At the optB86b-vdW level, Tl<sub>2</sub>BiP<sub>2</sub>S<sub>7</sub> in C2/c, #15 shows a calculated minimum direct band gap of 2.01 eV.

According to optB88-vdW, BN in F-43m has a calculated bandgap energy of 4.69 eV. Experiment gives BN (F-43m) a band gap of 6.4 eV (zincblende, 300 K, indirect).

According to optB86b-vdW, CuAl2-type Mn<sub>2</sub>B has a lattice parameter a of 5.041 angstrom and a unit-cell parameter c of 4.113 angstrom. As measured, it has a = 5.148, c = 4.208 Å (CuAl2 type, X-ray diffraction).

At the GGA-PBE level, Li<sub>3</sub>N in P6/mmm, #191 shows a mean atomic volume of 11.1 Å³ per atom. In the lab, it shows a volume of 11.36 Å³/atom (diffraction).

According to B3LYP, Ca<sub>10</sub>Ge<sub>16</sub>B<sub>6</sub>O<sub>51</sub> in Pba2, #32 has a calculated bandgap energy of 5.04 eV.

According to r²SCANh, BaNiF<sub>4</sub> in Cmc2<sub>1</sub>, #36 has a spin magnetic moment of Ni of 1.72 μ_B. Measurements on BaNiF4 (Cmc21) find an ordered moment of 1.96 μB (orthorhombic, for Ni, 4.2 K).

According to evGW0, InI in Cmcm, #63 (geometry: r2SCAN-rVV10) has a calculated bandgap energy of 2.00 eV.

At the HSE06+D3 level, cubic BaZrO<sub>3</sub> (remark: of the electrons alone, at long wavelengths) shows a refraction index of 2.06 and a birefringence Δn of 0.000.

According to B3LYP, sulvanite Cu3VS4 in P-43m (on the r2SCAN structure) has a calculated minimum direct band gap of 2.75 eV.

At the SCAN level, SrSn<sub>2</sub>Se<sub>4</sub> in Fdd2, #43 (remark: it relaxed far from the starting structure) shows a mean atomic volume of 30.7 Å³ per atom. When it is measured, the volume is 28.99 Å³/atom (293 K, diffraction).

At the vdW-DF-cx level, perovskite NdScO<sub>3</sub> shows a shear modulus (isotropic average) of 85.9 GPa, a tensile modulus (isotropic) of 221 GPa, a Poisson's ratio of a randomly oriented polycrystal of 0.286, a C<sub>11</sub> of 281 GPa, a C<sub>12</sub> of 113 GPa and a C<sub>13</sub> of 132 GPa.

According to BLYP, Mo<sub>2</sub>BC in Cmcm, #63 has an enthalpy of formation of -0.15 eV atom⁻¹.

At the RPA level, MnP-type NiSi in Pnma, #62 (using the r²SCAN-relaxed structure) shows an atomization energy per atom of 4.75 eV atom⁻¹.

According to HSE06+D3, L12 ScAl<sub>3</sub> has a lattice parameter a of 4.021 angstrom. In experiments on it, a = 4.103 Å (L12 ordered cubic, 300 K).

At the vdW-DF2 level, EuF2 in Fm-3m shows a net spin moment of 2.33 μ_B/atom.

According to optB86b-vdW, LaRu<sub>4</sub>P<sub>12</sub> in Im-3, #204 has an enthalpy of formation of -0.72 eV atom⁻¹.

According to r²SCAN, tetragonal spinel LiZnNbO<sub>4</sub> has an electronic dielectric constant of 4.22.

According to r²SCAN0, δ-AlO(OH) in Pmn2<sub>1</sub>, #31 has a calculated bandgap energy of 9.41 eV.

According to r²SCAN-L, AgBiP<sub>2</sub>S<sub>6</sub> in P-1, #2 has an enthalpy of formation of -0.33 eV atom⁻¹.

At the an optimally tuned hybrid level, orthorhombic perovskite TbScO<sub>3</sub> (using the r²SCAN-relaxed structure) (remark: 4f levels left out) shows a calculated minimum direct band gap of 7.09 eV. In experiments on TbScO3 (Pnma), the band gap is 5.61 eV (film, ellipsometry).

At the r²SCANh level, FePS<sub>3</sub> in C2/m, #12 shows a calculated minimum direct band gap of 1.90 eV.

At the BLYP level, K<sub>4</sub>Nb<sub>2</sub>S<sub>11</sub> in Pca2<sub>1</sub>, #29 shows an enthalpy of formation of -0.98 eV atom⁻¹.

At the HSE level, Mn<sub>3</sub>O<sub>4</sub> in I4<sub>1</sub>/amd, #141 shows a mean atomic volume of 11.2 Å³ per atom. When Mn3O4 (I41/amd) is measured, the volume is 11.22 Å³/atom (diffraction).

At the AM05 level, half-Heusler ErPdSb shows a C<sub>33</sub> of 164 GPa, a C<sub>44</sub> of 54.9 GPa and a C<sub>66</sub> of 54.9 GPa.

At the revPBE+D3 level, MgS in F-43m, #216 shows a mean atomic volume of 22.0 Å³ per atom. In the lab, MgS (Fm-3m) shows a volume of 17.61 Å³/atom (diffraction).

At the LAK level, KAl<sub>3</sub>(SO<sub>4</sub>)<sub>2</sub>(OH)<sub>6</sub> in R-3m, #166 shows a mean atomic volume of 9.4 Å³ per atom. Experimentally, it has a volume of 9.32 Å³/atom (diffraction).

According to r²SCANh, L12 FeNi<sub>3</sub> has a B<sub>0</sub> of 196 GPa.

At the optB86b-vdW level, Cs3Sb2I9 in P-3m1 shows an enthalpy of formation of -0.93 eV atom⁻¹.

According to HSE06+D3, NaCl-type SrO has a calculated minimum direct band gap of 4.85 eV. Experimentally, it has a smallest direct gap of 5.79 eV (at X, at an unstated temperature, by optical measurements, on a single crystal).

According to LAK, chalcopyrite AgFeSe2 in I-42d has an enthalpy of formation of -0.39 eV atom⁻¹.

According to vdW-DF3-opt2, tetragonal SrMoO<sub>4</sub> has an enthalpy of formation of -2.75 eV atom⁻¹. In experiments on SrMoO4 (I41/a), the formation enthalpy is -1559 kJ/mol (tetragonal).

According to r²SCAN, alpha-CdSO4 in Pmn21 has a calculated minimum direct band gap of 4.31 eV.